GaInNAs (Pmm2, #25)
functional: SCAN+rVV10
remark: doubtful: it includes the strain energy of another functional's geometry
heat of formation: -0.06 eV/atom

Fe3MnHf2 (R-3m, #166)
functional: mBEEF
remark: doubtful: it includes the strain energy of another functional's geometry
heat of formation: -0.25 eV/atom

MoSi4C5 (R3m, #160)
functional: LDA
remark: doubtful: it includes the strain energy of another functional's geometry
heat of formation: -0.04 eV/atom

Ca4Pt4AlCd (Pmmm)
functional: MS-B86bl
remark: doubtful: it includes the strain energy of another functional's geometry
heat of formation: -0.82 eV/atom

Al2Te3 (I4_1md, #109)
functional: vdW-DF2
heat of formation: -0.55 eV/atom
measured: Al2Te3 (phase not stated): formation enthalpy -318.8 kJ/mol, or -0.6608 eV/atom (298 K)

Sn2CuNi8Co (P3m1, #156)
functional: PBEsol
heat of formation: -0.01 eV/atom

In2ScS4 (Imma, #74)
functional: TM
remark: doubtful: it includes the strain energy of another functional's geometry
heat of formation: -1.05 eV/atom

HgZn2Te3 (Imm2)
functional: r2SCAN
heat of formation: -0.44 eV/atom

Hg2MgS3 (Cm, #8)
functional: PBEsol
remark: doubtful: it relaxed to a cell whose proportions differ from the given one's by over 8%
heat of formation: -0.60 eV/atom

BSc3Al3Sb7 (R3m)
functional: PBEsol
heat of formation: -0.04 eV/atom

C10H8 (P21/c)
functional: PBEsol+D3(BJ)
remark: doubtful: it includes the strain energy of another functional's geometry
heat of formation: 0.00 eV/atom
measured: formation enthalpy 78.53 kJ/mol (298.15 K, combustion calorimetry)

Al3Cu3Zr2Sc (Amm2, #38)
functional: r2SCAN+SOC
remark: doubtful: it includes the strain energy of another functional's geometry
heat of formation: -0.49 eV/atom